Computed values

- La2ZnBi4 (P-4m2): r2SCAN meta-GGA formation energy from the elements -0.77 eV/atom
- KCrO2 (R3m): DFT (PBE) volume per atom 12.3 Å³/atom [observed: KCrO2 (R-3m): volume 11.97 Å³/atom (diffraction)]
- YNiAl2 (Cmcm): DFT (PBE) net spin moment 0.00 Bohr magnetons per atom
- NaGd(CN2)2 (R-3m): r2SCAN meta-GGA net spin moment 0.00 Bohr magnetons per atom
- HgIBr (P213): r2SCAN+rVV10 formation energy from the elements -0.38 eV/atom
- AlSBr (P3m1): r2SCAN+rVV10 calculated Eg 2.99 eV
- Mn2FeAs (Cmcm): r2SCAN meta-GGA net spin moment 0.00 Bohr magnetons per atom
- (CNCl)(CCl4) (P21/m): r2SCAN+rVV10 calculated Eg 4.64 eV